Formula	Symmetry	System	Method	Remark	Result	observed
Hg3 S2 Se1	C2	P atom occupying a S lattice site, on 1 of 8 sublattice sites	PBE+D3	-	calculated widest gap near the Fermi level 0.682 eV; calculated gap between filled and empty levels 0.000 eV	-
Si2GeN4	Imma	neutral N vacancy (next to 2 Ge and 2 Si), 28-atom cell	GFN1-xTB (tight binding)	-	calculated widest gap near the Fermi level 0.646 eV; calculated gap between filled and empty levels 0.000 eV	-
Mo1 O5 P1	P4/n	neutral Mo vacancy, 28-atom supercell	PBEsol	doubtful	calculated widest gap near the Fermi level 0.906 eV	-
Al1 B1 N2	P-4m2	at a (001) biaxial strain of -1%, indices referred to the ordered structure's axes	r2SCAN	-	calculated widest gap near the Fermi level 3.654 eV; calculated gap between filled and empty levels 3.654 eV	-
cuprite Cu$_{2}$O	-	neutral O vacancy, 24-atom supercell	HSE06	-	calculated widest gap near the Fermi level 2.212 eV; calculated gap between filled and empty levels 2.212 eV	undoped Cu2O (Pn-3m): band gap 2.1 eV (direct)
chalcopyrite CuGaS$_{2}$	-	Hg atom occupying a Ga lattice site, 10% Hg-doped	LDA	-	calculated widest gap near the Fermi level 0.970 eV; calculated gap between filled and empty levels 0.000 eV	undoped CuGaS2 (I-42d): band gap 2.5 eV (10 K, free-exciton photoluminescence)
ordered Si$_{0.5}$Ge$_{0.5}$	P3m1	-	PBEsol	-	calculated widest gap near the Fermi level 0.360 eV; calculated gap between filled and empty levels 0.360 eV	Si0.5Ge0.5 (alloy, amorphous): optical gap 1.43 eV (film, hydrogenated a-Si,Ge:H, about 50 at.% Ge, magnetron sputtered, Tauc plot)
ordered Ge$_{0.3}$Si$_{0.7}$	P1	neutral H interstitial, 30-atom supercell	PBEsol	-	calculated widest gap near the Fermi level 0.339 eV; calculated gap between filled and empty levels 0.000 eV	Ge0.3Si0.7 (alloy, amorphous): optical gap 1.5 eV (film, hydrogenated (a-SiGe:H), Tauc plot)
ordered Si$_{0.5}$Ge$_{0.4375}$Sn$_{0.0625}$	Cm	-	HSE06	-	calculated widest gap near the Fermi level 0.687 eV; calculated gap between filled and empty levels 0.687 eV	-
WMoSe3Te	P3m1	-	PBE	-	calculated widest gap near the Fermi level 0.269 eV; calculated gap between filled and empty levels 0.269 eV	-
beta′-MoO$_{3}$	P2$_{1}$/c	W atom occupying a Mo lattice site (site 2 of 2), on 1 of 8 sublattice sites	PBE+U	-	calculated widest gap near the Fermi level 1.215 eV; calculated gap between filled and empty levels 1.215 eV	undoped MoO3 (α, orthorhombic): band gap 3.0 eV (bulk, approximate value)
O2 W1	P6$_{3}$/mmc	-	LDA	-	calculated widest gap near the Fermi level 1.008 eV; calculated gap between filled and empty levels 1.008 eV	-
BiSbSeTe2	P1	-	HSE06@PBE	-	calculated widest gap near the Fermi level 0.353 eV; calculated gap between filled and empty levels 0.353 eV	-
MgSeO	R3	-	HSE06	-	calculated widest gap near the Fermi level 2.447 eV; calculated gap between filled and empty levels 2.447 eV	-
Hg1 Na4 P2	R-3m	As atom occupying a P lattice site, on 1 of 8 sublattice sites	HSE06	-	calculated widest gap near the Fermi level 1.577 eV; calculated gap between filled and empty levels 1.577 eV	-
CdSnO3	Pnma	Cu substituting for Cd, 1 in 8	PBEsol	-	calculated widest gap near the Fermi level 0.324 eV; calculated gap between filled and empty levels 0.324 eV	undoped CdSnO3 (Pnma): band gap 3.0 eV (powder)
ordered Sn$_{0.5}$Ge$_{0.5}$O$_{2}$	Cmmm	-	PBE	-	calculated widest gap near the Fermi level 0.628 eV; calculated gap between filled and empty levels 0.628 eV	-
Cd6 S1 Se5	R3	-	HSE06@PBE	-	calculated widest gap near the Fermi level 1.473 eV; calculated gap between filled and empty levels 1.473 eV	-
CdZnO2	P3m1	-	PBEsol+D3(BJ)	-	calculated widest gap near the Fermi level 0.366 eV; calculated gap between filled and empty levels 0.000 eV	-
ordered GaP$_{0.75}$As$_{0.25}$	Pmm2	Sn atom occupying a Ga lattice site (next to 4 P), 25% Sn-doped	MS2	-	calculated widest gap near the Fermi level 0.881 eV; calculated gap between filled and empty levels 0.000 eV	GaP0.75As0.25 (alloy, F-43m): band gap 2.12 eV (300 K, indirect, single-crystal epitaxial film, optical measurement)
ordered Mg$_{0.5}$Zn$_{0.5}$Al$_{2}$O$_{4}$	F-43m	neutral O vacancy (next to 3 Al and 1 Zn), 28-atom supercell	PBEsol	-	calculated widest gap near the Fermi level 2.600 eV; calculated gap between filled and empty levels 2.600 eV	-
Al5P4As	R3m	neutral Al vacancy (site 3 of 5), 30-atom cell	PBEsol+D3	doubtful: the moment doesn't fit the electron count, so bands are partly filled on this k-mesh	calculated widest gap near the Fermi level 0.768 eV; calculated gap between filled and empty levels 0.000 eV	-
ordered Al$_{2}$Ge$_{0.5}$Si$_{0.5}$S$_{5}$	Pmn2$_{1}$	neutral native S interstitial, 32-atom supercell	HSE06	-	calculated widest gap near the Fermi level 2.266 eV; calculated gap between filled and empty levels 2.266 eV	-
B1 CsF	-	-	revPBE	-	calculated widest gap near the Fermi level 5.548 eV; calculated gap between filled and empty levels 5.548 eV	band gap 9.9 eV